Calculated properties

Q: What does r²SCAN give for Ag<sub>2</sub>YGaGeO<sub>6</sub> (space group C2, no. 5)?
A: The cell volume per atom is 14 Å3/atom.

Task: estimate the r²SCAN+rVV10 result for C<sub>16</sub>H<sub>4</sub>Cl<sub>4</sub>N<sub>4</sub> (space group P-1, no. 2).
Answer: cell volume per atom 12 Å3/atom
Measurements on it find a volume of 12.89 Å³/atom (296 K, diffraction).

Task: estimate the HSE result for Pb<sub>6</sub>CdSnSe<sub>8</sub> (space group P2/m, no. 10) (uniaxial strain ∥ [100]: -1%).
Answer: cell volume per atom 28 Å3/atom

Task: estimate the r²SCAN+D3(BJ) result for F (space group Cmce) (at 2 GPa).
Answer: cell volume per atom 12 Å3/atom

Task: estimate the rev-vdW-DF2 result for MgCd<sub>2</sub>Sn<sub>3</sub>O<sub>6</sub> (space group P4mm, no. 99).
Answer: cell volume per atom 17 Å3/atom

Q: What does MACE-MPA-0 (machine-learned potential) give for Pt<sub>4</sub>Si (space group P4/nmm, no. 129)?
A: The cell volume per atom is 16 Å3/atom.

Task: estimate the r²SCAN result for Mn<sub>4</sub>Pt<sub>2</sub>ZnCu (space group C222, no. 21).
Answer: cell volume per atom 14 Å3/atom

Task: estimate the GGA-PBEsol result for BaCrS<sub>2</sub> (space group P4/nmm, no. 129).
Answer: cell volume per atom 23 Å3/atom